Ca3Al2Ge3 (No. 62) | r2SCAN | bulk modulus B 55 GPa
YHf5N6 (No. 12) | r2SCAN | bulk modulus B 261 GPa
Sc4Ni3Ir (Pmmm) | r2SCAN | bulk modulus B 130 GPa
MoIr2 (No. 62) | r2SCAN | bulk modulus B 350 GPa
o-YMnO3 | r²SCAN+U | bulk modulus B 172 GPa
TiTaN2 (No. 123) | r²SCAN+rVV10 | bulk modulus B 333 GPa
Fe5Al2Si (No. 139) | r2SCAN | bulk modulus B 140 GPa
HgCd4Te5 (R3m) | r²SCAN+rVV10 | bulk modulus B 41 GPa
RuB4 (No. 59) | r²SCAN+rVV10 | bulk modulus B 285 GPa
Ba2Ca(BO3)2 (C2/m) | r2SCAN | bulk modulus B 86 GPa
Ti6Co5Cu (No. 71) | r2SCAN | bulk modulus B 153 GPa
Mg2Ga5 (No. 139) | r2SCAN | bulk modulus B 63 GPa
RbAuSe (No. 63) | r²SCAN+rVV10 | bulk modulus B 19 GPa
HgAsO3 (No. 162) | r2SCAN | bulk modulus B 103 GPa
ZrNb3N4 (No. 187) | r2SCAN | bulk modulus B 302 GPa
LiSc2Rh3 (P-3m1) | r2SCAN | bulk modulus B 133 GPa
LiMgAlSe3 (No. 8) | r2SCAN | bulk modulus B 42 GPa
La2HgO4 (No. 12) | r2SCAN | bulk modulus B 98 GPa
Li4TaO5 (No. 87) | r2SCAN | bulk modulus B 92 GPa
CuRh2O4 (No. 141) | r2SCAN | bulk modulus B 176 GPa
Y3WB7 (Cmcm) | r2SCAN | bulk modulus B 178 GPa
CaRh (No. 63) | r2SCAN | bulk modulus B 71 GPa
Ca3PdV4(PO4)8 (No. 12) | r²SCAN+U | bulk modulus B 87 GPa
Hf3ZrO (No. 146) | r2SCAN | bulk modulus B 142 GPa
Nb8Rh (No. 148) | r2SCAN | bulk modulus B 189 GPa
MoBe4 (No. 139) | r2SCAN | bulk modulus B 171 GPa
Cu10Hg3Cd2Sn5S20 (No. 5) | r2SCAN | bulk modulus B 71 GPa
SrPdGe3 (I4mm) | r²SCAN+rVV10 | bulk modulus B 83 GPa
schafarzikite-type NiSb2O4 | r2SCAN | bulk modulus B 66 GPa
Y6TeO12 (R-3) | r²SCAN+rVV10 | bulk modulus B 158 GPa
VO2(B) | r²SCAN+U | bulk modulus B 178 GPa [experiment: VO2 (C2/m): bulk modulus 129.1 GPa (nanostructure, X-ray diffraction in a diamond anvil cell)]
Sn23Ge8RuTe32 (No. 8) | r²SCAN+rVV10 | bulk modulus B 37 GPa